Simulation summary

We ran r2SCANh on orthorhombic LaScO₃ (Pnma) and found that its ΔEf is -3.87 eV/atom.
When orthorhombic KClO₄ is calculated with r2SCAN0, the cell parameter a is 8.732 angstrom, the unit cell dimension b is 5.641 angstrom and the length of lattice vector c is 7.218 angstrom. In experiments on it, a = 8.768, b = 5.624, c = 7.204 Å (120 K, diffraction, on the paper's own axes).
When CsCl-type CsAu (Pm-3m) is calculated with PBEsol, the V/N is 36.0 Å3/atom. Experiment gives CsAu (Pm-3m) a volume of 38.71 Å³/atom (diffraction).
When KSi₂P₃ (C2/c) is calculated with BLYP, the cell parameter a is 10.395 angstrom, the unit cell dimension b is 10.395 angstrom, the length of lattice vector c is 21.689 angstrom and the lattice parameter β is 96.91 °.
We ran HSE06 on orthorhombic GeSe and found that its calculated bandgap energy is 1.37 eV. Measurements on GeSe (Pnma) find a band gap of 1.08 eV (indirect).
When FeAl₂O₄ spinel is calculated with BEEF-vdW, the ΔEf is -2.44 eV/atom. Experiment gives it a formation enthalpy of -470 kcal/mol (298 K).
We ran AM05 on TiFe (Pm3̄m) and found that its V/N is 12.4 Å3/atom. As measured, it has a volume of 13.18 Å³/atom (diffraction).
We ran BLYP on spinel ZnCr₂Se₄ and found that its ΔEf is -0.62 eV/atom.
We ran LDA on RbTbSe₂ (R3̄m) and found that its cell parameter a is 4.132 angstrom and its length of lattice vector c is 23.206 angstrom. In the lab, it shows a = 4.22, c = 23.631 Å (153 K, diffraction).
When AlB2-type ZrB2 (P6/mmm) is calculated with BEEF-vdW, the V/N is 10.3 Å3/atom. Experimentally, ZrB2 (P6/mmm) has a volume of 10.18 Å³/atom (diffraction).
We ran QSGW on rhombohedral BiI3 (R-3) (on the r2SCAN+rVV10 structure) and found that its calculated bandgap energy is 3.90 eV. As measured, BiI3 (R-3) has a band gap of 1.67 eV.
We ran B3LYP on USi₃ (Pm3̄m) and found that its site-resolved spin magnetic moment of U is 1.57 μ_B.